fergusonite DyNbO4: theory against experiment

Band gap
- measured: 4.93 eV (optical gap, from a fit with excitons, not a Tauc plot, at room temperature, by diffuse reflectance, on a powder)
- measured: 4.9 eV (monoclinic fergusonite, powder, 300 K, diffuse reflectance)
- calculated, LDA: 0.00 eV
- calculated, HSE06: 5.05 eV
- calculated, r2SCAN: 1.37 eV
- calculated, HSEsol: 4.88 eV
- calculated, HISS: 5.90 eV
- calculated, SCAN+rVV10: 1.46 eV

Static dielectric constant
- measured: 17.8 (ceramic, microwave frequency (GHz))
- calculated, r2SCAN: 19.4
- calculated, r2SCAN0: 18.3